Computed values

| Compound | Symmetry | measured | Method | Result |
|---|---|---|---|---|
| cubic perovskite EuTiO3 | - | volume = 11.91 Å³/atom (diffraction) | PBE | cell volume per atom 12.1 Å³/atom |
| trigonal C3 Mo1 Ta2 | #164 | - | r2SCAN | magnetic moment 0.00 Bohr magnetons per atom |
| monoclinic Mn1 O2 | #12 | Mn1 O2 (P42/mnm): volume = 9.30 Å³/atom (diffraction) | r²SCAN+U | cell volume per atom 14.9 Å³/atom |
| diamond cubic Si | Fd-3m | volume = 20.02 Å³/atom (298 K, diffraction) | PBE | cell volume per atom 20.5 Å³/atom |
| tetragonal Fe2 Sb2 Sr1 | #139 | - | r2SCAN | cell volume per atom 24.3 Å³/atom |
| monoclinic Cl2 Te3 | #14 | optical gap = 1.52 eV (single crystal, 300 K, allowed transition, optical absorption) | HSE06 | calculated band gap 1.92 eV |
| tetragonal Ba2 Se6 Th1 | #141 | - | r²SCAN+rVV10 | magnetic moment 0.00 Bohr magnetons per atom |
| orthorhombic Al4 Pt4 Sm3 | #71 | - | PBE | formation enthalpy -1.10 eV atom⁻¹ |